Simulation summary

Calculations on HfCoIn (Cmcm) with r2SCAN yield a volume of 18.3 Å³/atom.
With r2SCAN+U+rVV10, we obtain for Br₉CuTl₃ (No. 9) a volume of 32.6 Å³/atom.
With r2SCAN, we obtain for C₃Nb₂P₃V₄ (No. 15) a volume of 11.9 Å³/atom.
Calculations on CH₄FrN₃ (No. 62) with r2SCAN+rVV10 yield a volume of 11.4 Å³/atom.
Calculations on Al₆Fe₆Hf (No. 71) with r2SCAN yield a volume of 13.6 Å³/atom.
With r2SCAN, we obtain for Ga₃La₂Zn₅ (No. 72) a volume of 19.4 Å³/atom.
With r2SCAN, we obtain for Ga₂InSr₈ (No. 44) a volume of 39.2 Å³/atom.
With r2SCAN+rVV10, we obtain for Tl3Sn2TaSe6 (C2/m) a volume of 27.2 Å³/atom.
With r2SCAN+rVV10, we obtain for Br₆CuK₂Rh (No. 225) a volume of 26.4 Å³/atom.
With r2SCAN+rVV10, we obtain for CdCl₆Cs₄ (No. 167) a volume of 35.1 Å³/atom.
Calculations on AsFSrTi (No. 129) with r2SCAN yield a volume of 19.8 Å³/atom.
Calculations on BaMgPd₂ (No. 166) with r2SCAN yield a volume of 25.2 Å³/atom.
With r2SCAN+rVV10, we obtain for C₁₄H₁₄F₃NO₃ (No. 2) a volume of 9.0 Å³/atom.
With r2SCAN+U, we obtain for Eu₂FeO₇Sb (No. 74) a volume of 12.6 Å³/atom.
Experiment gives KH2C10O8S4 (P-1) a volume of 13.72 Å³/atom (293 K, diffraction). Calculations on KH₂C₁₀O₈S₄ (No. 2) with r2SCAN yield a volume of 13.9 Å³/atom.
With r2SCAN, we obtain for Ni5Zn2B2 (Cmce) a volume of 10.1 Å³/atom.
Calculations on Pd₅SbZn (No. 123) with r2SCAN yield a volume of 16.5 Å³/atom.
With r2SCAN+U, we obtain for Cs2NiPd3F12 (C2/m) a volume of 16.8 Å³/atom.
With r2SCAN, we obtain for Ag₄Cu₃ (No. 139) a volume of 14.8 Å³/atom.
With r2SCAN, we obtain for Au₄Mg₅Zn₂ (No. 12) a volume of 17.4 Å³/atom.
With r2SCAN, we obtain for As₄La₂Pd₃Rh (No. 115) a volume of 19.4 Å³/atom.
Calculations on AgBr₆CdNa₂ (No. 1) with r2SCAN+rVV10 yield a volume of 28.1 Å³/atom.
Calculations on Au₃In₂Pd₃ (No. 47) with r2SCAN yield a volume of 17.0 Å³/atom.
Calculations on AsCu₂F₆ (No. 15) with r2SCAN+rVV10 yield a volume of 13.2 Å³/atom.
With r2SCAN+rVV10, we obtain for RbCeBeSe3 (P21/m) a volume of 30.1 Å³/atom.
With r2SCAN, we obtain for As₃Sc₈Se₄ (No. 12) a volume of 21.2 Å³/atom.
Calculations on AgBi₂O₈Pu (No. 12) with r2SCAN yield a volume of 15.4 Å³/atom.
With r2SCAN, we obtain for Ca₄Rh (No. 141) a volume of 34.0 Å³/atom.
With r2SCAN+rVV10, we obtain for Fr₂Po₂Pt (No. 71) a volume of 41.3 Å³/atom.
Calculations on CrMnB (C2/m) with r2SCAN yield a volume of 9.5 Å³/atom.
Calculations on TaTe₄Ti (No. 12) with r2SCAN+rVV10 yield a volume of 27.4 Å³/atom.
Calculations on Ba₇Br₂Cl₁₂ (No. 174) with r2SCAN+rVV10 yield a volume of 30.1 Å³/atom.